First-principles data

V₃Co [Pm3̄n, no. 223], rhodium on the cobalt site (Rh_Co), sublattice concentration 1/8; r2SCAN; substitution energy E_sub: -0.69 eV
Mg₃Y [Pm3̄m, no. 221], neutral magnesium vacancy (VMg), 32-atom supercell, Y-rich conditions; LAK (remark: doubtful: it includes the strain energy of another functional's geometry); formation enthalpy: 1.29 eV
Cd3Zn4O7 [Cm], Al substituting for Zn (site 3 of 4), 1 in 12; PBEsol; calculated E_LUMO − E_HOMO: 0.000 eV
CN [Pnnm, no. 58], gallium on the carbon site (GaC), sublattice concentration 1/32; GAM; calculated largest eigenvalue gap in the neighborhood of the Fermi level: 2.881 eV; calculated E_LUMO − E_HOMO: 0.000 eV
AgCu [Cmmm, no. 65], (001) face, slab thickness = 9.6 Å; r2SCAN; electron work function: 4.13 eV
monoclinic zinc diarsenide; MS1 (remark: doubtful: it includes the strain energy of another functional's geometry); ΔEf: -0.16 eV atom⁻¹ [measured: formation enthalpy -73.61 kJ/mol (emf of a molten-salt cell)]
MgAgCl3 [R-3]; SOGGA (remark: doubtful: it includes the strain energy of another functional's geometry); ΔEf: -1.25 eV atom⁻¹
AuAsO₄ [C2/c, no. 15]; r2SCAN+D3(BJ) (remark: doubtful); harmonic average of the effective mass of holes over crystal directions: 2.505 m0
Mn₂Pd₆Ag [C2/m, no. 12], (100) face, slab thickness = 8.2 Å; r2SCAN+rVV10 (remark: not the ground state); electron work function: 4.43 eV
CaZn₂GaAl [Imm2, no. 44]; optB86b-vdW; DOS near EF (about ±0.2 eV): 0.358 states/eV per atom
MgCe2Cu2 [P4/mbm], (100) surface, 3.9 Å film; rev-vdW-DF2; DOS near EF (about ±0.2 eV): 3.358 states/eV per atom; spin polarisation of the electronic states near the Fermi level: 66.61 %; maximum local spin moment: 1.012 μB
ThSi2 [P6/mmm]; PBEsol; calculated bandgap energy: 0.00 eV [measured: band gap 0 eV (β, a metal, no gap)]
Sr8Pd5Au [I-4], Ag substituting for Pd (site 1 of 2), 20% Ag; PBEsol; DOS near EF (about ±0.4 eV): 0.479 states/eV per atom
BeZn3S4 [P-43m], neutral Cu interstitial, 32-atom cell; PBEsol+D3; calculated largest eigenvalue gap in the neighborhood of the Fermi level: 2.272 eV; calculated E_LUMO − E_HOMO: 0.000 eV
molybdenum mononitride (MoN) [P3m1, no. 156], bismuth on the molybdenum site (BiMo), sublattice concentration 1/18; GAM; DOS near EF (about ±0.4 eV): 0.570 states/eV per atom
PtSSe [P3̄m1, no. 164], isolated sheet, number of layers: 1; HSE06+BSE; binding energy Eb of the lowest-energy direct exciton: 0.601 eV; optical gap (lowest bright exciton): 1.809 eV
Mo₂RuTe₄ [P1̄, no. 2], (010) face, slab thickness = 13.9 Å; HSEsol; calculated minimum direct band gap: 0.711 eV
Ta₂Ru₅Rh [Amm2, no. 38]; MACE-MPA-0 (machine-learned potential); ΔEf: -0.27 eV atom⁻¹
Cs₂PoCl₂Br₄ [I4/mmm, no. 139], (101) face, slab thickness = 12.5 Å; r2SCAN; conduction band minimum below the vacuum level: 3.49 eV
Co₅B₂P [Fmmm, no. 69], iron on the cobalt site (FeCo) (4-fold site), sublattice concentration 1/20; HSE06 (remark: doubtful: it includes the strain energy of another functional's geometry); substitution energy E_sub: 0.19 eV
monoclinic zinc molybdate, germanium on the oxygen site (GeO) (2-fold site), x_Ge = 12.5%; DD-PBE0; calculated largest eigenvalue gap in the neighborhood of the Fermi level: 1.677 eV; calculated E_LUMO − E_HOMO: 1.677 eV; net μ_spin per cell: 2 μB [measured: undoped ZnMoO4 (wolframite, P2/c): band gap 3.22 eV]
NiIn₃ [P4₂/mnm, no. 136], (100) face, slab thickness = 10.1 Å; r2SCAN; DOS near EF (about ±0.2 eV): 0.530 states/eV per atom
Mg₂La₃Pt₂AuIn [Amm2, no. 38], (010) face, slab thickness = 19.7 Å; r2SCAN; surface energy: 1.15 J/m²
TaMoReS₆ [Cm, no. 8]; PBEsol+DMFT; calculated bandgap energy: 0.73 eV